| compound | space group | case | method | remark | result | experimental value |
|---|---|---|---|---|---|---|
| LiNb3O8 | P21/c | - | PBE0 | - | V/N 11.4 A^3/atom | volume = 11.40 Å³/atom (diffraction) |
| wulfenite (PbMoO4) | I41/a | - | r2SCAN meta-GGA | - | static k value 27.0 | static permittivity = 40.6 (along c, 297.5 K) |
| monoclinic samarium orthoniobate | - | - | GGA-PBE | - | cell parameter a 7.338 Å; unit-cell parameter b 11.347 Å; c-axis length 5.224 Å; β 132.70 degrees | b = 11.18 Å (powder XRD, on the paper's own axes) |
| intermetallic Sc5Sn3 | P6_3/mcm, hexagonal | - | LAK | - | E_f -0.61 eV per atom | - |
| fcc calcium metal | Fm-3m, cubic | - | GGA-PBE | - | P-wave velocity 4.20 km/s; transverse sound velocity vt 2.26 km/s; Debye temperature TD 210 K | longitudinal speed of sound = 4180 m/s (fcc (A1), 348 K), transverse speed of sound = 2.49 km/s, Debye temperature = 230 K (fcc, low-temperature value) |
| pyrochlore LHO | - | - | B3LYP | the highest polar mode's | TO phonon frequency at Γ 487 cm⁻¹ | - |
| X2-yttrium monosilicate | C2/c, monoclinic | - | DFT-LDA | - | E_f -3.73 eV per atom | formation enthalpy = -2868 kJ/mol (high-temperature drop solution calorimetry) |
| ZnCr2O4 | Fd-3m | on the r2SCAN+U structure | G0W0@HSE06 with spin-orbit coupling | - | theoretical Eg 5.23 eV | - |
| olivine lithium manganese(II) phosphate | - | - | PBE0 | of the electrons alone, at long wavelengths | real part of the refractive index 1.67; linear birefringence 0.0144 | refractive index = 1.673 (lithiophilite, olivine type, at 589 nm, middle principal value, natural mineral), size of the birefringence = 0.01 (lithiophilite, single crystal, at 589 nm) |
| potassium lead chloride | P2_1/c, monoclinic | - | PBE0 | it relaxed far from the starting structure | bulk modulus B0 18 GPa | - |
| scheelite-type calcium wolframate | - | - | AM05 | - | P-wave velocity 4.39 km/s; transverse sound velocity vt 2.28 km/s; Debye temperature TD 319 K | longitudinal speed of sound = 4.697 km/s (tetragonal, 293 K, Hill average of measured adiabatic single-crystal elastic constants), transverse speed of sound = 2.472 km/s (tetragonal, 293 K, Hill average of measured adiabatic single-crystal elastic constants), Debye temperature = 355 K |
| hexagonal perovskite Ba5Ta4O15 | - | - | RPBE | - | E_f -2.84 eV per atom | - |
| perovskite potassium trifluoronickelate | Pm-3m, cubic | - | r2SCAN meta-GGA | - | V/N 12.9 A^3/atom | - |
| samarium scandium oxide | Pnma, orthorhombic | - | AM05 | - | cell parameter a 5.746 Å; unit-cell parameter b 7.941 Å; c-axis length 5.487 Å | a = 5.759, b = 7.963, c = 5.528 Å (orthorhombic perovskite, Pnma setting, powder X-ray diffraction, on the paper's own axes) |
| tetragonal sodium tetrathioantimonate | - | - | r²SCAN+rVV10 | the highest of several in any direction | ωLO(Γ) 404 cm⁻¹ | - |
| theta-Fe4Al13 | C2/m | - | r²SCANh | - | magnetic moment 0.05 Bohr magnetons per atom | - |